First-principles data

According to MACE-MPA-0 (machine-learned potential), AgGa<sub>2</sub>Ti (P4/mmm) has a formation energy of -0.28 eV/atom.
At the DFT-LDA level, Ta2Mo3Ni (R-3m) (remark: doubtful: it includes the strain energy of another functional's geometry) shows a formation energy of 0.01 eV/atom.
According to DFT-LDA, Ac<sub>4</sub>BrClN<sub>2</sub>O<sub>2</sub> (C222) has a formation energy of -2.57 eV/atom.
At the r²SCAN+SOC level, AuBa<sub>2</sub>Bi (Fm-3m) shows a formation energy of -1.01 eV/atom.
At the r²SCAN level, Cu2ZnSiO4 (C2/m) shows a formation energy of -1.61 eV/atom.
At the SCAN+rVV10 level, ordered BeSe<sub>0.5</sub>Te<sub>0.5</sub> (I-42d) shows a formation energy of -0.66 eV/atom.
According to GGA-PBEsol, NbPd<sub>6</sub>Sn (P4/mmm) has a formation energy of -0.49 eV/atom.
According to r²SCAN, ordered Zn<sub>0.5</sub>Hg<sub>0.5</sub>Se (Cm) has a formation energy of -0.54 eV/atom.
According to GGA-PBEsol, AgAu<sub>3</sub>Te<sub>2</sub>Y<sub>4</sub> (Imm2) has a formation energy of -0.87 eV/atom.
According to SCAN+rVV10, orthorhombic perovskite lanthanum indate (remark: doubtful: it includes the strain energy of another functional's geometry) has a formation energy of -2.91 eV/atom.
According to PET-MAD-S 1.6 (machine-learned potential), Rb3KPo2 (P-4m2) has a formation energy of -1.10 eV/atom.
According to HSE, AsBiSb<sub>2</sub>Sc<sub>4</sub> (P2/m) has a formation energy of -1.16 eV/atom.
At the PET-OMat-S (machine-learned potential) level, Na2K2SSe (P4mm) shows a formation energy of -0.89 eV/atom.
At the SCAN level, Ag<sub>2</sub>InLaSi (I4mm) (remark: doubtful: it includes the strain energy of another functional's geometry) shows a formation energy of -0.44 eV/atom.
According to DFT-LDA, CsI<sub>5</sub>Li<sub>3</sub>Rb (Cm) (remark: doubtful: it includes the strain energy of another functional's geometry) has a formation energy of -1.63 eV/atom.
According to r²SCAN, GeIr (P4/nmm) has a formation energy of -0.04 eV/atom. Experimentally, GeIr (Pnma) has a formation enthalpy of -66.21 kJ/mol (direct synthesis calorimetry).
At the r²SCAN level, Ca<sub>8</sub>CoPt (Fm-3m) shows a formation energy of -0.12 eV/atom.
According to GGA-PBEsol, Ca4YScSe6 (C2/m) has a formation energy of -1.93 eV/atom.
At the r²SCAN+rVV10 level, NbNi<sub>2</sub>O<sub>7</sub>P (Cm) (remark: not the ground state) shows a formation energy of -2.12 eV/atom.
At the r²SCAN level, Ba<sub>4</sub>InSb<sub>4</sub>Tl<sub>3</sub> (Cm) shows a formation energy of -0.84 eV/atom.
According to GGA-PBEsol, AgPdZn2 (P4/mmm) has a formation energy of -0.31 eV/atom.
At the GGA-PBEsol level, KNa<sub>2</sub>Sc<sub>3</sub>Se<sub>6</sub> (Cm) shows a formation energy of -1.58 eV/atom.
According to optB88-vdW, CaFO (C2/m) has a formation energy of -3.38 eV/atom.
At the optB86b-vdW level, C<sub>2</sub>NZr<sub>3</sub> (I4/mmm) shows a formation energy of -1.36 eV/atom.